Calculated properties

crystal & space group & case & method & volume [Å3/atom] & experiment \\
\hline
Ga2S3 & Imm2, No. 44 & - & SCAN+rVV10 & 21.3 & Ga2S3 (Cc): volume = 21.34 Å³/atom (294 K, diffraction) \\
K3O4Br & I4/mmm, No. 139 & - & SevenNet-0 (machine-learned potential) & 23.5 & - \\
ordered MgGeAs0.5P1.5 & C2, No. 5 & - & DFT-LDA & 22.1 & - \\
TlGaAl3As5 & Imm2 & - & DFT-LDA & 23.6 & - \\
NaZnAsO4 & I-4, No. 82 & - & SevenNet-0 (machine-learned potential) & 15.6 & - \\
InGa2Te2Se & Cm, No. 8 & - & MACE-MPA-0+D3(BJ) (machine-learned potential) & 29.8 & - \\
Ag2ScInS4 & I-4, No. 82 & - & vdW-DF-C09 & 24.0 & - \\
Cs2RbAsF6 & Fm-3m, No. 225 & +0.8% uniaxial strain along [110] & DFT (PBEsol) & 20.8 & - \\
NbCoSi & F-43m, No. 216 & - & GAM & 14.4 & - \\
MgHg3S2Te2 & R3m & - & DFT-LDA & 28.7 & - \\
In2Sn2BiSb & P-4m2, No. 115 & - & DFT (PBEsol) & 32.0 & - \\
YBi2O4Br & P4/mmm, No. 123 & - & r2SCAN meta-GGA & 17.4 & volume = 17.10 Å³/atom (diffraction) \\